First-principles data

Li3AuS2 (Ibam)
functional: r²SCAN+rVV10
cell volume per atom: 16.8 Å3/atom
experiment: volume 17.04 Å³/atom (153 K, diffraction)

Sc$_{3}$BeB$_{4}$C (P-6)
functional: r²SCAN+rVV10
cell volume per atom: 10.1 Å3/atom

Nb$_{2}$S$_{2}$F (C2/m), nonmagnetic calculation
functional: PBE
cell volume per atom: 16.4 Å3/atom

Zr$_{3}$TaNi$_{2}$ (Fmm2)
functional: PBE
cell volume per atom: 17.6 Å3/atom

Na2LiAs (Cmcm)
functional: r²SCAN+rVV10
cell volume per atom: 22.3 Å3/atom

Sr$_{2}$Mn$_{9}$Sn$_{8}$ (Cm)
functional: r2SCAN
cell volume per atom: 21.2 Å3/atom

ErPdB$_{4}$ (Imma)
functional: r2SCAN
cell volume per atom: 10.9 Å3/atom

CsSc$_{2}$F$_{7}$ (P4/mmm)
functional: r2SCAN
cell volume per atom: 17.6 Å3/atom

Cr$_{3}$ReB$_{2}$ (Pmc2$_{1}$)
functional: r2SCAN
cell volume per atom: 9.9 Å3/atom

YNbPd$_{2}$Sn$_{2}$ (I-42d)
functional: r2SCAN
cell volume per atom: 21.7 Å3/atom

Cs$_{4}$RhSbCl$_{12}$ (P4/mmm)
functional: r²SCAN+rVV10
cell volume per atom: 29.3 Å3/atom

LiHf2AsSe3 (P-1)
functional: r2SCAN
cell volume per atom: 23.4 Å3/atom

MnPt6Cu (Fm-3m)
functional: r2SCAN
cell volume per atom: 14.7 Å3/atom

MgVSiO$_{4}$ (Cmcm)
functional: r²SCAN+U
cell volume per atom: 10.8 Å3/atom

Ba$_{2}$Mn$_{2}$P$_{2}$O (R-3m)
functional: r2SCAN
cell volume per atom: 22.3 Å3/atom

CsBaBe$_{4}$As$_{4}$ (P4/mmm)
functional: PBE
cell volume per atom: 21.1 Å3/atom